Calculated properties

| crystal | space group | case | method | remark | volume per atom [Å³/atom] | experimental value |
|---|---|---|---|---|---|---|
| WMgO₄ | Cmcm, #63 | - | optPBE-vdW | - | 13.6 | WMgO4 (P2/c): volume = 11.00 Å³/atom (diffraction) |
| HgSrSi | P6₃/mmc, #194 | - | HSE12s | - | 26.4 | - |
| Ga₂AsSb | I4̄2d, #122 | - | PBEsol | - | 25.4 | - |
| CaSr₃K₂Rb₂As₄ | Fmm2, #42 | - | r2SCAN | - | 37.9 | - |
| VGa₃O₇ | R3m, #160 | -1% (112̄0) biaxial strain | PET-OMat-S (machine-learned potential) | - | 12.4 | - |
| TaScN₂O | Fmm2, #42 | - | LDA | - | 12.1 | - |
| Al₄AgSi | R3̄m, #166 | - | r2SCAN | - | 18.2 | - |
| As₂TlO₄F | C2/m, #12 | - | SevenNet-0 (machine-learned potential) | doubtful: it relaxed to a cell whose proportions differ from the given one's by over 8% | 14.2 | - |
| Zn₃CdSe₃Te | Pmm2, #25 | under uniaxial strain of -1.2% in the [010] direction | LDA | - | 24.4 | - |
| MoWSiGe₃ | Amm2, #38 | - | PBEsol | - | 14.5 | - |
| Ga₂InP₂As | I4̄m2, #119 | under 0.5 GPa | GFN1-xTB (tight binding) | - | 23.5 | - |
| Sn₂ZrTiAs₂ | P4mm, #99 | - | PET-MAD-S 1.6 (machine-learned potential) | - | 20.8 | - |
| SnCaS₂ | P4/mmm, #123 | -3% (001) biaxial strain | BEEF-vdW | - | 23.6 | - |
| ZnAgPdHf | F4̄3m, #216 | - | PBEsol | - | 16.3 | - |
| LN-type TiZnO₃ | - | under uniaxial strain of -3% in the [0001] direction | PBEsol | - | 10.0 | - |
| Ta₂CaO₆ | P3̄1m, #162 | - | PBEsol | - | 13.2 | Ta2CaO6 (Pnma): volume = 12.41 Å³/atom (diffraction) |
| NbNi4Ga | C2/m | -1% biaxial strain in the (010) plane | PBEsol | - | 12.0 | - |
| AuTa | P4/mmm, #123 | - | PET-OMAD-S (machine-learned potential) | - | 16.9 | - |
| Mg₃ZnS₃Se | R3m, #160 | - | PBEsol | - | 22.5 | - |
| GaPtSrBa | R3m, #160 | under 2 GPa | HSE03 | - | 33.5 | - |
| Pt₅Rh | P4/mmm, #123 | - | vdW-DF3-opt2 | - | 15.1 | - |
| NbAg₃Se₄ | P4̄3m, #215 | - | PBEsol | - | 28.1 | - |
| Ti₃TaGe₂ | I4mm, #107 | - | optB88-vdW | - | 16.4 | - |
| Sc2BAlN4 | P3m1 | - | SCAN+rVV10 | - | 11.3 | - |
| MoV | Fd3̄m, #227 | - | HSE03 | - | 14.2 | - |
| Al₅PtCo₄ | P4/mmm, #123 | - | r2SCAN | - | 11.9 | - |
| Li₃Ni | P4/mmm, #123 | - | HSE06 | doubtful: it relaxed to a cell whose proportions differ from the given one's by over 8% | 14.8 | - |
| TiTe₄ | P4/mcc, #124 | - | BEEF-vdW | - | 30.5 | - |
| ZrTi2CuGa2 | I4/mmm | - | r2SCAN+D3(BJ)-ATM | - | 15.8 | - |
| IrRuGe4 | P4/mmm | - | PBEsol | - | 17.0 | - |
| Hg₇Se₅Te₂ | R3m, #160 | - | Stillinger-Weber (force field) | - | 29.7 | - |
| BiIn₂Ni₃ | P6̄m2, #187 | - | optB88-vdW | - | 18.6 | - |